{"compound": "B2 ZnY", "system": "(001) plane strained biaxially by -1%", "method": "DFT (PBEsol)", "resistivity from phonons at 300 K (in the basal plane) [μΩ cm]": 71.73, "resistivity from phonons at 300 K (along c) [μΩ cm]": 58.00, "electron-phonon coupling constant λ": 0.813, "electrons' mean free path at 300 K [nm]": 1.933, "observed": "unstrained ZnY (β' (ordered beta-brass type), Pm-3m): resistivity = 30 μΩ cm (single crystal, 298 K, approximate value)"}
{"compound": "RuO2", "space_group": "P42/mnm", "system": "-1% uniaxial strain along [001]", "method": "DFT (PBEsol)", "resistivity from phonons at 300 K (in the basal plane) [μΩ cm]": 47.27, "resistivity from phonons at 300 K (along c) [μΩ cm]": 48.49, "electron-phonon coupling constant λ": 1.524, "electrons' mean free path at 300 K [nm]": 4.184, "observed": "unstrained RuO2 (P42/mnm): resistivity = 50 μΩ cm, resistivity = 36 μΩ cm (along c, 295 K, AC four-probe)"}
{"compound": "δ-Al3Ni2", "method": "DFT (PBEsol)", "resistivity from phonons at 300 K (in the basal plane) [μΩ cm]": 4.674, "resistivity from phonons at 300 K (along c) [μΩ cm]": 6.630, "electron-phonon coupling constant λ": 0.137, "electrons' mean free path at 300 K [nm]": 28.66}
{"compound": "rock-salt TiN", "space_group": "Fm-3m, no. 225", "system": "ε = +2% along [111], all other strain components zero", "method": "DFT (PBEsol)", "resistivity from phonons at 300 K (in the basal plane) [μΩ cm]": 15.55, "resistivity from phonons at 300 K (along c) [μΩ cm]": 16.30, "electron-phonon coupling constant λ": 0.708, "electrons' mean free path at 300 K [nm]": 3.953, "observed": "unstrained TiN (face-centred cubic, Fm-3m): resistivity = 21.7 μΩ cm; unstrained TiN (fcc, Fm-3m): resistivity = 21.7 μΩ cm (293 K)"}
{"compound": "D022 Al3Ta", "system": "pressurized to 9 GPa", "method": "r2SCAN meta-GGA", "remark": "doubtful", "resistivity from phonons at 300 K (in the basal plane) [μΩ cm]": 17.24, "resistivity from phonons at 300 K (along c) [μΩ cm]": 19.07, "electron-phonon coupling constant λ": 0.084, "electrons' mean free path at 300 K [nm]": 43.81, "observed": "Al3Ta (I4/mmm) at ambient pressure: resistivity = 141.9 μΩ cm"}
{"compound": "Os", "space_group": "P6_3/mmc, no. 194", "system": "(0001) plane strained biaxially by +0.8%", "method": "DFT (PBEsol)", "resistivity from phonons at 300 K (in the basal plane) [μΩ cm]": 8.813, "resistivity from phonons at 300 K (along c) [μΩ cm]": 5.511, "electron-phonon coupling constant λ": 0.425, "electrons' mean free path at 300 K [nm]": 8.272, "observed": "unstrained Os (P63/mmc): electron–phonon coupling constant = 0.4; unstrained Os (hcp, P63/mmc): resistivity = 9.5 μΩ cm (273 K); unstrained Os (hexagonal close packed, P63/mmc): resistivity = 9.5 μΩ cm (293 K)"}
{"compound": "VNb2CN2", "space_group": "P-6m2, no. 187", "method": "r2SCAN meta-GGA", "resistivity from phonons at 300 K (in the basal plane) [μΩ cm]": 13.52, "resistivity from phonons at 300 K (along c) [μΩ cm]": 94.19, "electron-phonon coupling constant λ": 0.258, "electrons' mean free path at 300 K [nm]": 8.314}
{"compound": "WTaN", "space_group": "P3m1, no. 156", "system": "in the TaWC lattice", "method": "DFT (PBEsol)", "remark": "doubtful", "resistivity from phonons at 300 K (in the basal plane) [μΩ cm]": 50.41, "resistivity from phonons at 300 K (along c) [μΩ cm]": 34.03, "electron-phonon coupling constant λ": 1.928, "electrons' mean free path at 300 K [nm]": 1.662}
{"compound": "gamma-AlTi", "space_group": "P4/mmm, no. 123", "system": "pressurized to 8 GPa", "method": "r2SCAN meta-GGA", "resistivity from phonons at 300 K (in the basal plane) [μΩ cm]": 12.84, "resistivity from phonons at 300 K (along c) [μΩ cm]": 23.11, "electron-phonon coupling constant λ": 0.379, "electrons' mean free path at 300 K [nm]": 6.678, "observed": "AlTi (phase not stated) at ambient pressure: resistivity = 48.5 μΩ cm (fused sample)"}
{"compound": "hcp Mg", "space_group": "P63/mmc", "method": "DFT (PBEsol)", "resistivity from phonons at 300 K (in the basal plane) [μΩ cm]": 3.991, "resistivity from phonons at 300 K (along c) [μΩ cm]": 3.335, "electron-phonon coupling constant λ": 0.239, "electrons' mean free path at 300 K [nm]": 26.32, "observed": "resistivity = 4.5 μΩ cm (hcp, in the basal plane, 293 K), resistivity = 3.78 μΩ cm (single crystal, along c, 293 K), electron–phonon coupling constant = 0.35"}
{"compound": "face-centered cubic Ag", "system": "(001) plane strained biaxially by -1.5%", "method": "r2SCAN meta-GGA", "remark": "doubtful: the k-mesh, or the interpolation on it, may be too coarse", "resistivity from phonons at 300 K (in the basal plane) [μΩ cm]": 1.733, "resistivity from phonons at 300 K (along c) [μΩ cm]": 1.759, "electron-phonon coupling constant λ": 0.138, "electrons' mean free path at 300 K [nm]": 50.30, "observed": "unstrained Ag (Fm-3m): resistivity = 1.59 μΩ cm (bulk), electron–phonon coupling constant = 0.1 (empirical, from tunnelling, Tc and specific heat); unstrained Ag (fcc, Fm-3m): resistivity = 1.6 μΩ cm (293 K)"}
{"compound": "AuNa2", "space_group": "I4/mcm, no. 140", "method": "DFT (PBEsol)", "resistivity from phonons at 300 K (in the basal plane) [μΩ cm]": 10.06, "resistivity from phonons at 300 K (along c) [μΩ cm]": 1.966, "electron-phonon coupling constant λ": 0.193, "electrons' mean free path at 300 K [nm]": 33.95}
{"compound": "Ru2CaP2", "space_group": "I4/mmm, no. 139", "system": "in the CaNi2P2 lattice", "method": "DFT (PBEsol)", "resistivity from phonons at 300 K (in the basal plane) [μΩ cm]": 12.63, "resistivity from phonons at 300 K (along c) [μΩ cm]": 7.674, "electron-phonon coupling constant λ": 0.222, "electrons' mean free path at 300 K [nm]": 14.21}
{"compound": "gamma-CuTi-type AgZr", "method": "DFT (PBEsol)", "resistivity from phonons at 300 K (in the basal plane) [μΩ cm]": 14.10, "electrons' mean free path at 300 K [nm]": 9.208}
{"compound": "fcc Cu", "system": "(001) plane strained biaxially by -1.6%", "method": "r2SCAN meta-GGA", "resistivity from phonons at 300 K (in the basal plane) [μΩ cm]": 1.670, "resistivity from phonons at 300 K (along c) [μΩ cm]": 1.661, "electron-phonon coupling constant λ": 0.123, "electrons' mean free path at 300 K [nm]": 40.56, "observed": "unstrained Cu (Fm-3m): electron–phonon coupling constant = 0.08 (femtosecond pump-probe reflectivity); unstrained Cu (fcc, Fm-3m): resistivity = 1.69 μΩ cm (298 K), resistivity = 1.7 μΩ cm (bulk)"}
{"compound": "NbC", "space_group": "P6_3/mmc, no. 194", "method": "DFT (PBEsol)", "resistivity from phonons at 300 K (in the basal plane) [μΩ cm]": 50.57, "resistivity from phonons at 300 K (along c) [μΩ cm]": 19.00, "electron-phonon coupling constant λ": 0.946, "electrons' mean free path at 300 K [nm]": 3.418, "observed": "NbC (Fm-3m): electron–phonon coupling constant = 0.61; NbC (NaCl type, Fm-3m): resistivity = 34 μΩ cm; NbC (cubic (A1), Fm-3m): resistivity = 35 μΩ cm"}
{"compound": "purple plague (Al2Au)", "system": "(001) plane strained biaxially by +2%", "method": "r2SCAN meta-GGA", "resistivity from phonons at 300 K (in the basal plane) [μΩ cm]": 6.298, "resistivity from phonons at 300 K (along c) [μΩ cm]": 6.564, "electron-phonon coupling constant λ": 0.363, "electrons' mean free path at 300 K [nm]": 17.73, "observed": "unstrained Al2Au (Fm-3m): resistivity = 8 μΩ cm (295 K, quoted from Jan et al.); unstrained Al2Au (face-centred cubic, Fm-3m): resistivity = 7.9 μΩ cm"}
{"compound": "Al3Cu2", "space_group": "P-3m1, no. 164", "method": "DFT (PBEsol)", "resistivity from phonons at 300 K (in the basal plane) [μΩ cm]": 6.898, "resistivity from phonons at 300 K (along c) [μΩ cm]": 8.637, "electron-phonon coupling constant λ": 0.245, "electrons' mean free path at 300 K [nm]": 19.51}
{"compound": "Ba", "space_group": "Im-3m", "system": "-1.2% uniaxial strain along [111]", "method": "DFT (PBEsol)", "resistivity from phonons at 300 K (in the basal plane) [μΩ cm]": 30.15, "resistivity from phonons at 300 K (along c) [μΩ cm]": 30.65, "electron-phonon coupling constant λ": 0.278, "electrons' mean free path at 300 K [nm]": 9.182, "observed": "unstrained Ba (Im-3m): resistivity = 36 μΩ cm (293 K, electrical conductivity), resistivity = 34 μΩ cm (298 K)"}
{"compound": "MoTaCN", "space_group": "P3m1, no. 156", "method": "DFT (PBEsol)", "resistivity from phonons at 300 K (in the basal plane) [μΩ cm]": 23.93, "resistivity from phonons at 300 K (along c) [μΩ cm]": 25.73, "electron-phonon coupling constant λ": 0.284, "electrons' mean free path at 300 K [nm]": 10.08}
{"compound": "LaAl2Ge2", "space_group": "P-3m1", "system": "-2% uniaxial strain along [0001]", "method": "DFT (PBEsol)", "resistivity from phonons at 300 K (in the basal plane) [μΩ cm]": 15.40, "resistivity from phonons at 300 K (along c) [μΩ cm]": 100.4, "electron-phonon coupling constant λ": 0.335, "electrons' mean free path at 300 K [nm]": 8.492}
{"compound": "RhRu", "space_group": "P3m1", "system": "on the lattice of RhCu", "method": "DFT (PBEsol)", "resistivity from phonons at 300 K (in the basal plane) [μΩ cm]": 5.974, "resistivity from phonons at 300 K (along c) [μΩ cm]": 9.949, "electron-phonon coupling constant λ": 0.387, "electrons' mean free path at 300 K [nm]": 8.068}
{"compound": "Rb", "space_group": "Im-3m, no. 229", "system": "(111) plane strained biaxially by +1.6%", "method": "r2SCAN meta-GGA", "resistivity from phonons at 300 K (in the basal plane) [μΩ cm]": 5.892, "resistivity from phonons at 300 K (along c) [μΩ cm]": 5.517, "electron-phonon coupling constant λ": 0.109, "electrons' mean free path at 300 K [nm]": 46.84, "observed": "unstrained Rb (Im-3m): resistivity = 12.5 μΩ cm (DC); unstrained Rb (bcc, Im-3m): resistivity = 12.5 μΩ cm (293 K)"}
{"compound": "TiB2", "space_group": "P6/mmm", "system": "on the lattice of ZrB2", "method": "r2SCAN meta-GGA", "resistivity from phonons at 300 K (in the basal plane) [μΩ cm]": 13.04, "resistivity from phonons at 300 K (along c) [μΩ cm]": 15.34, "electron-phonon coupling constant λ": 0.153, "electrons' mean free path at 300 K [nm]": 19.66, "observed": "unstrained TiB2 (P6/mmm): resistivity = 6.6 μΩ cm (single crystal, 298 K), resistivity = 6.5 μΩ cm (single crystal, along c, 293 K)"}
{"compound": "B1 LaS", "system": "(001) plane strained biaxially by +2%", "method": "r2SCAN meta-GGA", "resistivity from phonons at 300 K (in the basal plane) [μΩ cm]": 21.68, "resistivity from phonons at 300 K (along c) [μΩ cm]": 18.14, "electron-phonon coupling constant λ": 0.464, "electrons' mean free path at 300 K [nm]": 5.987, "observed": "unstrained LaS (cubic, Fm-3m): resistivity = 25 μΩ cm"}
{"compound": "CaCu5-type Cu5La", "method": "DFT (PBEsol)", "resistivity from phonons at 300 K (in the basal plane) [μΩ cm]": 31.77, "resistivity from phonons at 300 K (along c) [μΩ cm]": 14.24, "electron-phonon coupling constant λ": 0.461, "electrons' mean free path at 300 K [nm]": 5.383}
{"compound": "InTi2N", "space_group": "P6_3/mmc, no. 194", "method": "r2SCAN meta-GGA", "resistivity from phonons at 300 K (in the basal plane) [μΩ cm]": 33.24, "resistivity from phonons at 300 K (along c) [μΩ cm]": 35.72, "electron-phonon coupling constant λ": 0.439, "electrons' mean free path at 300 K [nm]": 6.670}
{"compound": "AlB2-type YB2", "system": "(0001) plane strained biaxially by -3.6%", "method": "DFT (PBEsol)", "resistivity from phonons at 300 K (in the basal plane) [μΩ cm]": 11.12, "resistivity from phonons at 300 K (along c) [μΩ cm]": 16.04, "electron-phonon coupling constant λ": 0.441, "electrons' mean free path at 300 K [nm]": 9.291, "observed": "unstrained YB2 (P6/mmm): resistivity = 39 μΩ cm (single crystal, in the basal plane, 293 K), resistivity = 39 μΩ cm (298 K)"}
{"compound": "L10 PtZn", "space_group": "P4/mmm", "method": "DFT (PBEsol)", "resistivity from phonons at 300 K (in the basal plane) [μΩ cm]": 3.615, "resistivity from phonons at 300 K (along c) [μΩ cm]": 2.408, "electron-phonon coupling constant λ": 0.150, "electrons' mean free path at 300 K [nm]": 36.53}
{"compound": "ordered Hf0.75Ti0.25N", "space_group": "P-6m2, no. 187", "method": "DFT (PBEsol)", "resistivity from phonons at 300 K (in the basal plane) [μΩ cm]": 30.84, "resistivity from phonons at 300 K (along c) [μΩ cm]": 10.12, "electron-phonon coupling constant λ": 0.423, "electrons' mean free path at 300 K [nm]": 8.129}
{"compound": "rock-salt YAs", "space_group": "Fm-3m, no. 225", "system": "(001) plane strained biaxially by -4.5%", "method": "DFT (PBEsol)", "resistivity from phonons at 300 K (in the basal plane) [μΩ cm]": 14.60, "resistivity from phonons at 300 K (along c) [μΩ cm]": 20.46, "electron-phonon coupling constant λ": 0.119, "electrons' mean free path at 300 K [nm]": 30.14}
{"compound": "NaTl-type InNa", "system": "(001) plane strained biaxially by +1.2%", "method": "DFT (PBEsol)", "remark": "doubtful", "resistivity from phonons at 300 K (in the basal plane) [μΩ cm]": 24.96, "resistivity from phonons at 300 K (along c) [μΩ cm]": 27.80, "electron-phonon coupling constant λ": 0.316}